DFT results

Crystal & Symmetry & System & Functional & Volume [Å³ per atom] & observed \\
\hline
SnGe & R$\bar{3}$m & - & PET-MAD-S 1.6 (machine-learned potential) & 29.5 & - \\
InCuCs$_2$I$_6$ & Fm$\bar{3}$m & - & DFT (PBE) & 40.9 & - \\
NiCo$_2$Si$_6$ & Fmmm & - & DFT (PBEsol) & 12.7 & - \\
Ta2V3Si & P63/mmc & - & DFT (PBEsol) & 14.4 & - \\
Hg2ZnTe3 & P3m1 & - & DFT (PBEsol) & 32.3 & - \\
MnFeNi6 & P4/mmm & +2.4% biaxial strain in the (110) plane & PET-OMat-S (machine-learned potential) & 11.5 & - \\
AlN & - & - & PBEsol+D3 & 10.4 & volume = 10.43 Å³/atom (diffraction) \\
PbMo$_6$S$_8$ Chevrel phase & - & +1.5% biaxial strain in the (0001) plane & SevenNet-0 (machine-learned potential) & 19.7 & unstrained PbMo6S8 (R-3): volume = 18.63 Å³/atom (diffraction) \\
In$_8$Te$_3$Se$_3$S$_2$ & P3m1 & - & PBE+D3(BJ) & 30.5 & - \\
Zr$_2$Y$_2$O$_5$Se$_2$ & I4/mmm & at 4 GPa & optB88-vdW & 17.1 & - \\
LiFe6Si4 & R-3m & - & DFT (PBE) & 11.9 & - \\
Ga$_2$TeSe & P$\bar{3}$m1 & +1.5% uniaxial strain along [1-100] & MACE-MPA-0+D3(BJ) (machine-learned potential) & 27.2 & - \\